DFT results

| formula | symmetry | functional | remark | result | measured |
|---|---|---|---|---|---|
| lanthanum oxysulphate (La2O2(SO4)) | C2/c | revPBE+D3 | - | lattice constant a 14.378 angstrom; unit-cell parameter b 4.294 angstrom; c 8.401 angstrom; unit-cell angle β 107.14 ° | a = 14.362, b = 4.288, c = 8.391 Å (single crystal, single-crystal diffraction, on the paper's own axes) |
| Eu3Sb4S9 | Pnma | B3LYP | it relaxed far from the starting structure | lattice constant a 17.174 angstrom; unit-cell parameter b 4.035 angstrom; c 25.114 angstrom | a = 16.495, b = 4.031, c = 23.843 Å (diffraction, on the paper's own axes) |
| B2 CoAl | Pm-3m | r2SCAN0 | - | lattice constant a 2.909 angstrom | a = 2.86 Å |
| åkermanite (dicalcium magnesium disilicate) | - | r2SCAN+D4 | - | lattice constant a 7.799 angstrom; c 4.968 angstrom | a = 7.843, c = 5.01 Å (akermanite (melilite type)) |
| zinc selenite (ZnSeO3) | Pbca | PBE+D3 | - | lattice constant a 6.255 angstrom; unit-cell parameter b 12.067 angstrom; c 7.201 angstrom | a = 6.225, b = 11.976, c = 7.188 Å (diffraction, on the paper's own axes) |
| fcc caesium | - | r2SCAN+D4 | - | lattice constant a 7.896 angstrom | - |
| orthorhombic calcium zirconium trioxide | Pnma | BLYP | - | lattice constant a 5.849 angstrom; unit-cell parameter b 8.141 angstrom; c 5.662 angstrom | a = 4.02 Å (perovskite, on the paper's own axes) |
| barium manganese arsenide (BaMn2As2) | I4/mmm | vdW-DF3-opt2 | - | lattice constant a 4.045 angstrom; c 13.167 angstrom | a = 4.163, c = 13.448 Å (ThCr2Si2-type tetragonal, powder X-ray diffraction) |
| Cu2Sb-type dimanganese antimonide | - | HSEsol | - | lattice constant a 4.249 angstrom; c 6.473 angstrom | a = 4.077, c = 6.543 Å (tetragonal Cu2Sb-type, powder, 300 K, XRD Rietveld refinement) |
| hcp elemental terbium | - | optB88-vdW | - | lattice constant a 3.583 angstrom; c 5.618 angstrom | a = 3.6, c = 5.67 Å (hcp (A3)) |
| tetragonal scheelite bismuth vanadium tetraoxide | - | SCAN | - | lattice constant a 5.115 angstrom; c 11.612 angstrom | a = 5.147, c = 11.722 Å (tetragonal scheelite type) |
| SrMgSnSe4 | Fdd2 | optB88-vdW | - | lattice constant a 21.922 angstrom; unit-cell parameter b 22.051 angstrom; c 13.512 angstrom | a = 21.76, b = 21.858, c = 13.406 Å (293 K, diffraction, on the paper's own axes) |
| chalcopyrite ZnSnP2 | I-42d | DFT (PBE) | - | lattice constant a 5.702 angstrom; c 11.433 angstrom | a = 5.652, c = 11.305 Å (chalcopyrite, 298 K) |
| RbBiGeS4 | P2_1/c | PBE+D3 | - | lattice constant a 6.553 angstrom; unit-cell parameter b 6.739 angstrom; c 17.880 angstrom; unit-cell angle β 108.58 ° | - |
| lawsonite (CaAl2Si2O7(OH)2·H2O) | Cmcm | SCAN | - | lattice constant a 5.805 angstrom; unit-cell parameter b 8.803 angstrom; c 13.102 angstrom | a = 5.847, b = 8.79, c = 13.128 Å (295 K, diffraction, on the paper's own axes) |
| CrB-type NbB | Cmcm | HSE06+D3 | - | lattice constant a 3.240 angstrom; unit-cell parameter b 8.600 angstrom; c 3.122 angstrom | a = 3.297, b = 8.722, c = 3.165 Å (on the paper's own axes) |
| perovskite samarium scandium oxide | - | PBE0 | - | lattice constant a 5.761 angstrom; unit-cell parameter b 7.965 angstrom; c 5.509 angstrom | a = 5.762, b = 7.967, c = 5.534 Å (diffraction, on the paper's own axes) |
| monazite-type strontium selenate | - | optB88-vdW | - | lattice constant a 6.902 angstrom; unit-cell parameter b 7.381 angstrom; c 8.701 angstrom; unit-cell angle β 127.13 ° | b = 7.34 Å (single crystal, single-crystal X-ray diffraction, on the paper's own axes) |
| beryllium diiodide (BeI2) | I4_1/acd | HSE06+D3 | - | lattice constant a 11.877 angstrom; c 21.127 angstrom | a = 12.19, c = 21.325 Å (diffraction) |
| Cs2Sb | Pnma | optB88-vdW | - | lattice constant a 16.080 angstrom; unit-cell parameter b 6.338 angstrom; c 11.185 angstrom | a = 15.985, b = 6.319, c = 10.995 Å (diffraction, on the paper's own axes) |
| OsTe2 | Pa-3 | MS2 | - | lattice constant a 6.374 angstrom | a = 6.38 Å (C2 (pyrite type), diffraction) |
| Ba3Bi2TeO9 | P-3c1 | r2SCANh | - | lattice constant a 6.197 angstrom; c 14.780 angstrom | a = 6.183, c = 14.864 Å (diffraction) |
| marcasite-type ruthenium diarsenide | Pnnm | r2SCAN meta-GGA | - | lattice constant a 5.435 angstrom; unit-cell parameter b 6.202 angstrom; c 3.001 angstrom | a = 5.428, b = 6.183, c = 2.969 Å (diffraction, on the paper's own axes) |
| cubic Laves phase NdIr2 | - | r2SCAN+D3 | - | lattice constant a 7.616 angstrom | a = 7.605 Å (C15 Cu2Mg type) |
| BaPd(IO3)4 | P1 | rev-vdW-DF2 | - | lattice constant a 5.729 angstrom; unit-cell parameter b 7.305 angstrom; c 8.005 angstrom; angle between the b and c axes 105.59 °; unit-cell angle β 93.54 °; angle between the a and b axes 112.81 ° | - |
| cubic boron monoarsenide | F-43m | MS2 | - | lattice constant a 4.753 angstrom | a = 4.777 Å |
| KIn(TeO3)2 | Pnma | r2SCAN+D4 | - | lattice constant a 13.271 angstrom; unit-cell parameter b 5.849 angstrom; c 8.185 angstrom | a = 13.304, b = 5.834, c = 8.251 Å (298 K, diffraction, on the paper's own axes) |
| Ba2CuTeO6 | C2/m | revPBE+D3 | - | lattice constant a 10.412 angstrom; unit-cell parameter b 5.721 angstrom; c 10.199 angstrom; unit-cell angle β 106.88 ° | - |
| Li3NiCoMnO6 | C2 | vdW-DF2 | - | lattice constant a 5.099 angstrom; unit-cell parameter b 8.829 angstrom; c 5.105 angstrom; unit-cell angle β 109.56 ° | - |
| disilicon dinitride oxide (Si2ON2) | Cmc2_1 | r2SCAN+D4 | - | lattice constant a 8.863 angstrom; unit-cell parameter b 5.480 angstrom; c 4.843 angstrom | a = 8.891, b = 5.478, c = 4.83 Å (diffraction, on the paper's own axes) |
| caesium silver bismuth bromide double perovskite | - | BLYP | - | lattice constant a 11.771 angstrom | a = 11.25 Å (cubic double perovskite, powder X-ray diffraction) |
| marcasite-type osmium diphosphide | Pnnm | AM05 | - | lattice constant a 5.087 angstrom; unit-cell parameter b 5.877 angstrom; c 2.899 angstrom | a = 5.084, b = 5.874, c = 2.904 Å (single crystal, 120 K, single-crystal X-ray diffraction, on the paper's own axes) |